Computed values

## Hf2GeSiO8 [I-4], -2% biaxial strain in the (100) plane
PBE results
remark: doubtful
m_h* (harmonic average over directions): 1.341 m_e
ΔE vs. the undeformed cell: 9.822 meV atom⁻¹

## B1 FK
GW (G0W0 from PBE) results
calculated energy gap: 9.81 eV
experiment: band gap = 11.0 eV

## ordered Zr0.5Ti0.5O2 [#7], +3.6% shear, axes [001] and [010]
PBEsol results
avg. NN distance r_NN: 1.910 Å
d_min(Ti–first shell): 1.830 Å
largest Ti–ligand distance in the first coordination shell: 2.106 Å

## C5Cr4Ta [#166], ferromagnetic
PBEsol results
atomic volume: 8.9 Å3/atom

## L12 Pt3Ti
PBE results
Poisson's ratio from the Hill-averaged bulk and shear moduli: 0.298
longitudinal wave velocity of the polycrystalline aggregate: 4.734 km/s
aggregate shear-wave velocity V_S: 2.539 km/s
θ_D^el: 339.6 K

## hexagonal MoP
LDA results
atomic volume: 13.9 Å3/atom
experiment: volume = 14.35 Å³/atom (diffraction)

## Ge3Si2Sn7 [#156], -2.4% strain along the [1-100] axis, no transverse cell relaxation
PBEsol results
calculated energy gap: 0.00 eV

## ordered CoGe0.625Si0.375 [#146], +2.25% shear, axes [0001] and [1-100]
SevenNet-0 (machine-learned potential) results
ΔE vs. the undeformed cell: 1.032 meV atom⁻¹
τ_shear: 1.237 GPa

## ordered Ga0.5Al0.5P0.5Sb0.5 [#119]
PBE results
remark: doubtful: it includes the strain energy of another functional's geometry
relative energy vs. Pmm2 ordering: 0.067 meV atom⁻¹

## ordered Sn0.5Ge1.5SiN4 [#6], +0.8% uniaxial deformation along [010]
HSE06@PBE results
calculated energy gap: 3.60 eV

## CSiSn2 [#8]
r²SCAN results
enthalpy of formation: 0.58 eV atom⁻¹

## Ge2Ni3PdSi2 [#6], under biaxial strain of +1% in the (001) plane
PBE results
mean density of states in a window of roughly ±0.2 eV centred on E_F: 0.309 states/eV per atom
ΔE vs. the undeformed cell: 1.461 meV atom⁻¹
mean in-plane stress σ_∥ (positive = tensile): 1.846 GPa

## Sn5Si3 [P-43m]
PBEsol results
enthalpy of formation: 0.13 eV atom⁻¹

## C2In2NaTl [#187]
PBE results
remark: without LO-TO splitting
highest Γ-point phonon frequency: 493 cm⁻¹

## ordered W0.5Mo1.5N [#44]
r²SCAN results
mean density of states in a window of roughly ±0.4 eV centred on E_F: 0.553 states/eV per atom
relative energy vs. Pmm2 ordering: -3.327 meV atom⁻¹

## AlCoIrTa [#99]
PBEsol results
remark: doubtful
average Fermi velocity: 4.563 10⁵ m/s
intraband plasma energy for polarisation parallel to the c axis: 5.708 eV

## Ba2O9Pb3Sr [#65]
PBE results
remark: doubtful: it includes the strain energy of another functional's geometry
enthalpy of formation: -1.58 eV atom⁻¹

## hcp Cu [P63/mmc]
PBEsol results
average Fermi velocity: 9.981 10⁵ m/s

## Al3N2P [#156]
PET-OMat-S (machine-learned potential) results
lowest q = 0 optical phonon frequency ν_opt (minus sign if imaginary): 59.03 cm⁻¹

## ordered As2Se1.5S1.5, 2D sheet
r2SCAN+rVV10 results
remark: doubtful
ionisation energy: 5.58 eV

## high quartz (O2Si), +0.5% uniaxial deformation along [1-100]
r²SCAN results
ΔE vs. the undeformed cell: 0.102 meV atom⁻¹
uniaxial stress σ (positive in tension): 0.660 GPa

## Al2GaO6Sc [#44]
SevenNet-l3i5 (machine-learned potential) results
atomic volume: 9.6 Å3/atom

## B2 CoAl [Pm-3m]
PBEsol results
ρ: 6.345 g cm⁻³
avg. NN distance r_NN: 2.444 Å
unit-cell edge length a: 2.823 Å
average nearest-neighbor distance at the 8-coordinate Al site: 2.444 Å
experiment: density = 6.04 g/cm³ (cubic, theoretical density), a = 2.854 Å (β)

## Bi2MgZr [#166], -1% uniaxial deformation along [0001]
PBE results
mean density of states in a window of roughly ±0.2 eV centred on E_F: 0.409 states/eV per atom
average Fermi velocity: 4.978 10⁵ m/s

## CuTa [#221], starting from the CsCl-type structure
r²SCAN results
ΔE relative to the CuPt-type structure: -113.4 meV atom⁻¹

## ordered MoS0.5SeTe0.5 [#8]
PET-OMAD-S+D3(BJ) (machine-learned potential) results
atomic volume: 19.1 Å3/atom

## CdKSb [#129], under biaxial strain of -2% in the (001) plane
PET-MAD-S 1.6 (machine-learned potential) results
atomic volume: 31.2 Å3/atom

## Sr2CaF6 [Immm], at 5 GPa
PBE+D4 results
conduction-band effective mass: 0.53 m_e

## CO4Si [#65]
SevenNet-l3i5 (machine-learned potential) results
modulus of rigidity (Hill average): 181.0 GPa
Hill-averaged Young's modulus: 496.5 GPa
Poisson's ratio from the Hill-averaged bulk and shear moduli: 0.371
longitudinal wave velocity of the polycrystalline aggregate: 15.29 km/s
aggregate shear-wave velocity V_S: 6.915 km/s
θ_D^el: 1180 K

## Ge2Si3Sn [#156], +0.75% uniaxial deformation along [1-100]
LDA results
ΔE vs. the undeformed cell: 0.258 meV atom⁻¹
uniaxial stress σ (positive in tension): 0.752 GPa

## CuMg4As3 [P-6m2], at 2 GPa
PBEsol results
relative volume change: -3.904 %

## MgPb3S5Sn [#107]
PET-OMAD-S (machine-learned potential) results
enthalpy of formation: -0.68 eV atom⁻¹